{"formula": "BaPt2", "sg": "Fd-3m", "xc": "r²SCAN", "magnetic moment per atom [μB/atom]": 0.00}
{"formula": "Sc₂Mo₂AlC₂N", "sg": "P6₃/mmc, hexagonal", "xc": "r²SCAN", "volumetric mass density [g/cm^3]": 5.80, "energy above the convex hull of competing phases [meV/atom]": 6, "atomization energy per atom [eV per atom]": 6.23, "N(EF) [per eV per atom]": 0.22}
{"formula": "AuTe₂Cl", "sg": "Cmcm, orthorhombic", "xc": "rev-vdW-DF2", "mean atomic volume [Å³/atom]": 27.3, "lab value": "volume = 26.16 Å³/atom (diffraction)"}
{"formula": "Sc₆Pb₅", "sg": "Ibam, orthorhombic", "xc": "r²SCAN", "calculated band-gap energy [eV]": 0.00}
{"formula": "LaBeSi", "sg": "P-6m2, hexagonal", "xc": "PBEsol with the coupling to phonons", "electronic specific heat coefficient γ [mJ/(mol K²)]": 14.04}
{"formula": "beta-CaGe₂", "xc": "r²SCAN", "plasmonic FOM (−Re ε/Im ε) at 633 nm": 0.00, "633 nm reflectivity [%]": 45, "light transmittance τv of a layer of thickness 10 nm under daylight illumination [%]": 21, "633 nm reflectivity contrast between light polarizations [points]": 3}
{"formula": "MgRuSi", "sg": "P4/nmm, tetragonal", "xc": "a learned potential, quasi-harmonic to first order, on a structure that the potential relaxed and DFT didn't", "coefficient of linear thermal expansion parallel to c at 300 K (machine learning force field) [×10⁻⁶ K⁻¹]": 10.0}
{"formula": "MgCu2-type BaPd₂", "xc": "phonons alone in r2SCAN, at 300 K", "r2SCAN electron mean free path at 300 K [nm]": 23.6}
{"formula": "HfOsAs", "sg": "P-62m", "xc": "GGA-PBEsol", "volumetric mass density [g/cm^3]": 15.33, "N(EF) [per eV per atom]": 0.64}
{"formula": "CaSi₂H₄I₂", "sg": "P3m1, trigonal", "xc": "rev-vdW-DF2", "mean atomic volume [Å³/atom]": 23.1}
{"formula": "Cu₅Al", "sg": "P-62m, hexagonal", "xc": "r²SCAN", "magnetic moment per atom [μB/atom]": 0.00}
{"formula": "2H-AgNiO2", "sg": "P63/mmc", "xc": "r²SCAN", "largest atomic magnetic moment [μB]": 0.98, "μ_0M_s [T]": 0.26, "Fermi-level spin polarization magnitude [%]": 100, "magnetic energy difference ΔE = E_other − EFM (lowest-energy other order) [meV per magnetic atom]": 14, "lab value": "AgNiO2 (2H hexagonal, charge-ordered sqrt3 x sqrt3 cell, P6322): ordered moment = 1.522 μB (for Ni, 4 K, neutron powder diffraction)"}